Compound; Space group; System; Functional; Remark; Result; lab value
Ti8CN3; C222; at 4 GPa; DFT-PBE; -; average DOS within approximately ±0.4 eV of the Fermi level 0.504 states/eV per atom; -
Ti2SiGeN4O2; P1; +1% biaxial strain in the (001) plane; r²SCAN+rVV10; doubtful; effective mass of electrons 2.82 mₑ; -
TiSiO4; I-4; -; rigid-ion Morse (force field); -; "polycrystalline longitudinal elastic wave velocity vl 8.934 km s⁻¹; transverse wave speed cT in a polycrystalline solid 4.217 km s⁻¹; Debye temperature (elastic) 520.3 K"; -
orthorhombic K4Ag2AsBi; Amm2, No. 38; -; DFT-PBEsol; -; incompressibility 20 GPa; -
Ni3Cu5; Cm; +1.5% biaxial strain in the (001) plane; DFT-PBEsol; -; "unit-cell parameter a 7.995 angstrom; unit-cell parameter b 3.591 angstrom; lattice parameter c 6.916 angstrom; crystallographic density Dx 9.213 g/cm^3; mean NN distance 2.455 angstrom; minimum first-shell distance around Cu 2.459 angstrom"; -
trigonal HfTiMoN3; P3m1, No. 156; -3% (11-20) biaxial strain; DFT-PBEsol; doubtful; E_strain 29.02 meV per atom; -
cubic Co3Fe; Pm-3m, No. 221; -; revPBE; doubtful: it includes the strain energy of another functional's geometry; formation energy per atom 0.01 eV/atom; -
AlNbO4; P-4m2; -; DFT-PBE; -; mean atomic volume 10.0 Å3/atom; -
orthorhombic GeSiO4; Pmn21, No. 31; +0.8% (001) biaxial strain; DFT-PBEsol; -; effective mass of electrons 0.36 mₑ; -
cubic Al3S4; Fd-3m, No. 227; sheared by +3.38% between the [001] and [110] axes; LAK; -; average DOS within approximately ±0.4 eV of the Fermi level 0.223 states/eV per atom; -
trigonal Hf5MoC4; P-3m1, No. 164; at 6 GPa; DFT-PBEsol; -; average DOS within approximately ±0.2 eV of the Fermi level 0.378 states/eV per atom; -
tetragonal HfGeSi2O8; I-4m2, No. 119; -1% (110) biaxial strain; HSE06@PBE; -; calculated Eg (direct) 3.400 eV; -
trigonal InGaAl2N4; P3m1, No. 156; ε = +3% along [0001], all other strain components zero; GW (G0W0 from PBE); -; calculated electronic band gap 1.74 eV; -
monoclinic Pt2Pd2GeSi3; Pm, No. 6; -2.25% [010] uniaxial strain; WC; -; average DOS within approximately ±0.2 eV of the Fermi level 0.287 states/eV per atom; -
hexagonal TiSTe; P-6m2, No. 187; -; rVV10; -; "average DOS within approximately ±0.2 eV of the Fermi level 0.757 states/eV per atom; degree of spin polarisation around EF 23.13 %; maximum site-projected spin moment 0.130 μ_B"; -
orthorhombic LiMn3Ni2O8; Imm2, No. 44; -; PBE+U; -; formation energy per atom -1.75 eV/atom; -
trigonal Al8Te2Se3S3; P3m1, No. 156; -; PET-MAD-S 1.6+D3(BJ) (machine-learned potential); -; lowest zone-center optical phonon frequency (negative if imaginary) 10.93 cm-1; -
monoclinic Au2PdInSn4; P2/m, No. 10; +0.75% (001) biaxial strain; DFT-PBEsol; -; "average DOS within approximately ±0.2 eV of the Fermi level 0.421 states/eV per atom; E_strain 0.510 meV per atom; average in-plane stress (tensile positive) 0.558 GPa"; -
hexagonal Sn3Ge3N8; P-6, No. 174; -; PET-OMAD-S+D3(BJ) (machine-learned potential); -; formation energy per atom -0.04 eV/atom; -
orthorhombic ThCoGa4; Cmcm, No. 63; -1.5% [001] uniaxial strain; DFT-PBEsol; -; "E_strain 1.296 meV per atom; uniaxial stress (tension positive) -1.728 GPa"; -
CuAu-ordered InGaP2; -; +1% (001) biaxial strain; DFT-PBE; -; "unit-cell parameter a 4.082 angstrom; lattice parameter c 5.708 angstrom; crystallographic density Dx 4.302 g/cm^3; mean NN distance 2.459 angstrom; minimum first-shell distance around P 2.425 angstrom; maximum first-shell P–neighbour separation r_max 2.560 angstrom"; -
orthorhombic Cs2PbSnI6; Pmc21, No. 26; +1.5% biaxial strain parallel to (001), zero out-of-plane strain; DFT-PBE; -; effective mass of electrons 0.51 mₑ; -
hexagonal ThCo5; P6/mmm, No. 191; -; DFT-r2SCAN; -; "average DOS within approximately ±0.2 eV of the Fermi level 1.089 states/eV per atom; degree of spin polarisation around EF -77.40 %; maximum site-projected spin moment 1.706 μ_B"; ordered moment = 1.16 μB (for Co, magnetization)
wurtzite aluminum arsenide; -; -; DFT-PBE; -; "crystallographic density Dx 3.594 g/cm^3; mean NN distance 2.480 angstrom; unit-cell parameter a 4.045 angstrom; lattice parameter c 6.645 angstrom; mean As-site bond distance (CN = 4) 2.482 angstrom"; AlAs (zincblende, F-43m): density = 3.76 g/cm³